DFT results

DFT-HSE06 gives V2In (I4/mmm, #139) a K0 of 148 GPa.

DFT-HSE06 predicts that the (010) surface of Tl2Se3 (C2/c) (6.3 Å film) has an electron affinity χ of 3.51 eV.

DFT-PBEsol gives RhCo6Ni2Al3 (Fmmm, #69) (remark: doubtful: it relaxed to a cell whose proportions differ from the given one's by over 8%) a N(E) within ~0.4 eV of EF of 1.195 states/eV per atom, a spin polarization near the Fermi level of -45.89 % and a highest spin moment of any atom of 1.321 μ_B.

HSE12s predicts that the point defect Ir_{Pt} (next to 12 Pt) in RhPt4 (R-3m, #166) (1 out of 28) has a N(E) within ~0.4 eV of EF of 1.100 states/eV per atom.

BLYP+D3 gives the point defect V_{Se}[0] (site 2 of 2) in CsRbLi2Se2 (P4mm, #99) (periodic cell with 48 atoms) a theoretical maximum gap around the Fermi energy of 1.866 eV and a theoretical energy separation between the highest filled and lowest empty states of 0.637 eV.

N12 gives the point defect F_{i}[0] in KNa2P (Pmmn, #59) (periodic cell with 32 atoms) (remark: doubtful) a total magnetic moment per cell of 0.030 μ_B and a highest spin moment of any atom of 0.028 μ_B.

DFT-HSE06 gives the point defect Si_{O} (4-fold site) in GdTaO4 (P2/c, #13) (1 out of 16) (remark: doubtful) a theoretical maximum gap around the Fermi energy of 1.696 eV.

PET-MAD-S 1.6 (machine-learned potential) predicts that the point defect V_{Zn}[0] (site 2 of 3) in ZrPt6Zn5 (C2/m, #12) (vs. pure elements, 36 atoms/cell) has an E_f of 1.31 eV.

rev-vdW-DF2 predicts that a (100)-oriented MgPdGa surface (I4mm, #107) (8.1 Å thin film) has a N(E) within ~0.2 eV of EF of 0.352 states/eV per atom.

SCAN+rVV10 predicts that Sc3RhNi2 (P4/mmm, #123) (remark: doubtful: it includes the strain energy of another functional's geometry) has a formation enthalpy of -0.73 eV/atom.

SevenNet-0 (machine-learned potential) predicts that a (110)-oriented BaAuO2 surface (C2/m, #12) (14.7 Å thin film) has a surface energy per unit area of 0.56 J/m².

MACE-MPA-0+D3(BJ) (machine-learned potential) gives CaInO2Cl (C2/m) a K0 of 39 GPa.

DFT-r2SCAN gives a (10-10)-oriented Mg3PtGa3Ge2 surface (P-62m, #189) (17.5 Å thin film) a theoretical electronic band gap of 0.00 eV.

DFT-r2SCAN predicts that the point defect V_{Pd}[0] (next to 2 Al and 10 Pd) in Pd7Al (Fm-3m, #225) (periodic cell with 32 atoms) has a N(E) within ~0.4 eV of EF of 1.077 states/eV per atom.

DFT-r2SCAN gives ZrTiCu2Si4 (P4mm) a cell length a of 3.631 Å, a c-axis length of 8.813 Å, a density ρ of 5.408 g/cm³, a mean NN distance of 2.508 Å and an average distance d_avg from Zr to the 12 nearest atoms of 2.875 Å.

PET-OMat-S (machine-learned potential) predicts that Cu2HgSiSe2Te2 (Fmm2, #42) (remark: without LO-TO splitting) has a highest Γ-point phonon frequency of 360 cm⁻¹.

DFT-PBEsol predicts that a (11-20)-oriented InSnSb surface (P63mc, #186) (6.4 Å thin film) has an electron work function of 4.01 eV.

r²SCAN+rVV10 gives Co substituting for Si in B20 NiSi (P213) (1 in 16) a substitution energy of -1.05 eV.

DFT-HSE06 gives H substituting for O in Si2N2O (Cmc21) (1 in 12) a cell length a of 8.942 Å, a lattice parameter b of 5.512 Å, a c-axis length of 4.860 Å, an average of the 2 shortest interatomic distances from the doping site of 1.716 Å and a relative change in volume per atom of 0.745 %.

PBEsol+DMFT predicts that the point defect Au_{Si} in alpha-Co2Si (1 out of 8) has a largest screened d-shell local moment in the paramagnetic phase of 0.525 μ_B and a highest instantaneous on-site magnetic moment of the d electrons of 1.486 μ_B.

vdW-DF-C09 gives a (110)-oriented film of YAuAgIn (approximately 10 Å thick, with Cd on the outermost Ag sites) an electron work function of 3.72 eV.

MACE-MPA-0 (machine-learned potential) gives the point defect V_{P}[0] in Al4PAs3 (Pm, #6) (vs. pure elements, 32 atoms/cell) an E_f of 3.72 eV.

PET-MAD-S 1.6 (machine-learned potential) gives Cd2Hg8Se3STe6 (Pm) a K0 of 41 GPa.

DFT-r2SCAN gives Ga5Sb2AsSe3 (Pmm2, #25) a mean atomic volume of 26.9 A^3/atom.

DFT-r2SCAN gives a (11-20)-oriented SrCaCu2P2 surface (P-3m1, #164) (4.0 Å thin film) an ionization potential (IP) of 3.50 eV.

DFT-r2SCAN gives a (010)-oriented beta-SrHN surface (3.9 Å thin film) an ionization potential (IP) of 3.13 eV.

DFT-PBEsol predicts that a (001)-oriented Sr2P surface (Fd-3m, #227) (9.3 Å thin film) has a N(E) within ~0.2 eV of EF of 0.612 states/eV per atom.

r²SCAN+SOC predicts that the point defect W_{Ti} (site 3 of 4) in Ti5Nb3CN7 (Cm, #8) (1 out of 10) has a N(E) within ~0.4 eV of EF of 0.366 states/eV per atom.

DFT-HSE06 predicts that ZrMnIrGe (F-43m, #216) (remark: doubtful) has an effective mass of electrons of 0.96 mₑ.

DFT-PBEsol predicts that CsPrS2 (R-3m) has a cell length a of 4.181 Å, a c-axis length of 23.76 Å, a density ρ of 4.680 g/cm³, a mean NN distance of 2.986 Å and a shortest interatomic contact of 2.825 Å. Experiment gives CsPrS2 (R-3m) a = 4.232, c = 24.054 Å.

DFT-r2SCAN predicts that a neutral Rb vacancy in RbScIn2Cl6 (R3) (40-atom cell, from the pure elements) (remark: doubtful: it includes the strain energy of another functional's geometry) has an E_f of 3.25 eV.

rMS-RPBEl predicts that a (110)-oriented Rh7In3 surface (C2/m, #12) (7.7 Å thin film) has a N(E) within ~0.2 eV of EF of 0.992 states/eV per atom.